Calculated properties

## InAs (indium(III) arsenide)
r²SCANh results
volume: 28.2 Å³/atom
expt.: volume = 27.79 Å³/atom (diffraction)

## K<sub>2</sub>CuNbS<sub>4</sub> (#70)
optB86b-vdW results
volume: 25.6 Å³/atom
expt.: volume = 26.50 Å³/atom (diffraction)

## Zn<sub>3</sub>As<sub>2</sub> (trizinc diarsenide) (#137)
LDA results
volume: 19.2 Å³/atom
expt.: volume = 20.33 Å³/atom (diffraction)

## zero-dimensional perovskite Cs4PbBr6 (R-3c)
MS2 results
volume: 43.6 Å³/atom
expt.: volume = 42.74 Å³/atom (293 K, diffraction)

## Pb2Nb2O3(SeO3)4 (C2/c)
PBE+D3 results
volume: 15.8 Å³/atom
expt.: volume = 15.45 Å³/atom (293 K, diffraction)

## KCN (Pmmn)
r²SCAN+rVV10 results
volume: 21.9 Å³/atom

## thulium nickel borocarbide (I4/mmm)
LAK results
volume: 10.8 Å³/atom

## zircon terbium orthovanadate
PBE+D3 results
volume: 13.5 Å³/atom
expt.: volume = 13.58 Å³/atom (diffraction)

## α-GeSe (Pnma)
LAK results
volume: 27.7 Å³/atom
expt.: volume = 22.57 Å³/atom (diffraction)

## Ca2Fe2O5 (Pnma)
HSEsol results
volume: 12.1 Å³/atom
expt.: volume = 12.40 Å³/atom (diffraction)

## ThRh<sub>3</sub> (#221)
BLYP results
volume: 18.7 Å³/atom
expt.: volume = 17.73 Å³/atom (diffraction)

## cubic perovskite thallium manganese trichloride
vdW-DF3-opt2 results
volume: 24.3 Å³/atom

## Mg<sub>2</sub>GeSe<sub>4</sub> (#62)
r²SCANh results
volume: 23.9 Å³/atom

## ErBiW2O9 (Pnma)
LDA results
volume: 13.1 Å³/atom
expt.: volume = 13.79 Å³/atom (293 K, diffraction)

## monoclinic aluminium molybdate
PBE0 results
volume: 15.4 Å³/atom

## ferrite (elemental iron)
BEEF-vdW results
volume: 11.7 Å³/atom
expt.: volume = 11.64 Å³/atom (10 K, diffraction)

## LiGaO2 (Pna21)
r²SCAN results
volume: 10.8 Å³/atom
expt.: volume = 10.75 Å³/atom (diffraction)

## cubic BAs (F-43m)
revTPSS results
volume: 13.6 Å³/atom
expt.: volume = 13.63 Å³/atom (diffraction)

## AlSb (aluminium antimonide)
PBE0 results
volume: 29.3 Å³/atom
expt.: volume = 28.86 Å³/atom (diffraction)

## weissbergite (thallium antimony disulfide)
BEEF-vdW results
volume: 30.9 Å³/atom
expt.: volume = 26.66 Å³/atom (diffraction)

## PtAs<sub>2</sub> (platinum diarsenide) (#205)
vdW-DF3-opt2 results
volume: 18.3 Å³/atom
expt.: volume = 17.70 Å³/atom (diffraction)

## alpha-chromic oxide
B3LYP results
volume: 9.9 Å³/atom
expt.: volume = 9.62 Å³/atom (diffraction)

## GdFe<sub>3</sub>(BO<sub>3</sub>)<sub>4</sub> (gadolinium ferroborate) (#155)
LAK results
volume: 10.2 Å³/atom
expt.: volume = 9.87 Å³/atom (297 K, diffraction)

## Fe<sub>2</sub>MnGa (#225)
revPBE results
volume: 11.7 Å³/atom